Simulation summary

According to BLYP, a neutral K interstitial in K2MgCoH6 in P-3 (30-atom cell) has an average DOS within approximately ±0.4 eV of the Fermi level of 0.203 states/eV per atom, a spin polarization near EF of 35.89 %, a cell spin magnetic moment of 3.675 Bohr magnetons and a largest single-site spin moment (m_max) of 0.789 Bohr magnetons. At the PBEsol level, a rhombohedral Hf6AlN(11-20) slab in R-3, No. 148 (8.3 Å slab) shows a surface energy of 2.1 J m⁻². According to LAK, hexagonal WIr2Pd in P-6m2, No. 187 (at a (0001) biaxial strain of +0.75%) has an average DOS within approximately ±0.4 eV of the Fermi level of 0.643 states/eV per atom. At the SevenNet-0 (machine-learned potential) level, cubic MnIrCoAl in F-43m, No. 216 shows a bulk modulus B0 of 205 GPa. According to PBEsol, a Zn_Al center in cubic Ta3Al2C in P4132, No. 213 (site fraction 1/8) has a ΔE_sub of 0.2 eV. According to r2SCAN, tetragonal CoNiCr4S8 in I-4m2, No. 119 (remark: doubtful) has an average DOS within approximately ±0.4 eV of the Fermi level of 0.400 states/eV per atom, a spin polarization near EF of 33.71 % and a largest single-site spin moment (m_max) of 2.953 Bohr magnetons. According to r2SCAN, Pb4MgSeS4 in I4/m has a ΔE_mix vs. I4 Pb4MgS5 and I4 Pb4MgSe5 of 4.012 meV/atom. At the r2SCAN level, the (0001) surface of Sr3As2 in P-3m1 (13.5 Å film) shows a surface energy of 0.4 J m⁻². At the HSE06 level, tetragonal Pd3Au4Bi in I4/mmm, No. 139 shows an average DOS within approximately ±0.4 eV of the Fermi level of 0.308 states/eV per atom. At the r2SCAN level, Co5Cu3Al2 in Pm shows an average DOS within approximately ±0.4 eV of the Fermi level of 0.596 states/eV per atom, a spin polarization near EF of -48.29 % and a largest single-site spin moment (m_max) of 2.008 Bohr magnetons. According to HSE03, a cubic W4AlSe8(001) slab in F-43m, No. 216 (10.1 Å slab) has an average DOS within approximately ±0.2 eV of the Fermi level of 0.341 states/eV per atom. At the OFR2 level, a V_Pt^0 center (site 1 of 4) in tetragonal MgPt9Al2 in P4/mmm, No. 123 (periodic cell with 48 atoms) shows an average DOS within approximately ±0.4 eV of the Fermi level of 0.669 states/eV per atom. At the DD-r2SCANH level, an As_S center (site 1 of 3) in trigonal HfSn2S6 in P-3m1, No. 164 (site fraction 1/24) shows a calculated max. energy gap near EF of 0.712 eV, a calculated E_gap (HOMO-LUMO) of 0.000 eV, a cell spin magnetic moment of 1 Bohr magnetons and a largest single-site spin moment (m_max) of 0.296 Bohr magnetons. At the r2SCAN level, an orthorhombic TeO2(010) slab in Ima2, No. 46 (13.1 Å slab) shows an ionization potential (IP) of 7.1 eV. At the WC level, a trigonal Te(0001) slab in P3121, No. 152 (15.9 Å slab) (remark: doubtful: it includes the strain energy of another functional's geometry) shows a surface energy of 0.5 J m⁻². At the LDA level, a C_N center in orthorhombic Na5MoNO4 in Cmcm, No. 63 (site fraction 1/4) (remark: doubtful: it includes the strain energy of another functional's geometry) shows a ΔE_sub of 4.7 eV. At the DD-r2SCANH level, tetragonal RbVN2 in I-42d, No. 122 shows a calculated bandgap energy of 1.2 eV. At the HSE06 level, an O_i^0 center in monoclinic GaB2P3 in Cm, No. 8 (periodic cell with 24 atoms) shows a calculated max. energy gap near EF of 1.019 eV and a calculated E_gap (HOMO-LUMO) of 1.019 eV. At the r2SCAN level, CoPd2PtNi8B4 in Cm shows a total magnetic moment per atom of 0.1 μB/atom. At the PET-MAD-S 1.6 (machine-learned potential) level, rhombohedral LuTlPo2 in R-3m, No. 166 shows an atomic volume of 37 Å3/atom. According to N12-SX, a monoclinic SrLa2SnO6(001) slab in P21/c, No. 14 (9.0 Å slab) has a calculated bandgap energy of 3.5 eV. According to LDA, the (11-20) surface of GaAl3AsSb3 in P3m1 (4.3 Å film) has an ionization potential (IP) of 5.5 eV. At the SCAN+rVV10 level, a monoclinic HgZn2SSe2(010) slab in Cm, No. 8 (8.0 Å slab) shows an E_vac − E_CBM of 4.2 eV. According to LDA, triclinic In5Ga3P5Sb3 in P1, No. 1 has a calculated E_gap (HOMO-LUMO) of 0.048 eV. At the PBEsol level, a neutral S vacancy (site 3 of 4) in Zn8S4Se3Te in P3m1 (48-atom cell, from the pure elements) shows an E_form of 3.8 eV. At the r2SCAN level, Na substituting for Rb (site 2 of 2) in Rb2ThSnS4 in P2/m (1 in 8) shows a ΔE_sub of 0.6 eV. According to MACE-MPA-0 (machine-learned potential), cubic URe3O12 in Im-3m, No. 229 has a bulk modulus B0 of 183 GPa. At the PBEsol+DMFT level, ScPdGe in P31m shows a largest long-lived d-shell local moment in the paramagnetic state of 0.019 Bohr magnetons and a highest instantaneous on-site magnetic moment of the d electrons of 0.766 Bohr magnetons. According to r2SCAN, a tetragonal Ag2AlBO4(100) slab in I-4, No. 82 (4.8 Å slab) has an average distance from each atom to its closest neighbor of 1.648 angstrom, a z_max − z_min of the slab's atomic positions of 4.739 angstrom and a shortest nearest-neighbor distance of 1.416 angstrom. According to HSE06, cubic NbCo4Ni in F-43m, No. 216 has an average DOS within approximately ±0.4 eV of the Fermi level of 0.519 states/eV per atom, a spin polarization near EF of -47.60 % and a largest single-site spin moment (m_max) of 2.105 Bohr magnetons. At the HSE06 level, a Te_P center (site 1 of 2) in rhombohedral BaGe7P12 in R-3, No. 148 (site fraction 1/24) shows a calculated max. energy gap near EF of 1.064 eV and a calculated E_gap (HOMO-LUMO) of 0.000 eV. Experimentally, undoped BaGe7P12 (R-3) has a band gap of 1.6 eV (powder, diffuse reflectance). At the PET-MAD-S 1.6 (machine-learned potential) level, monoclinic Ga4SeS3Te2 in Cm, No. 8 shows a bulk modulus B0 of 29 GPa.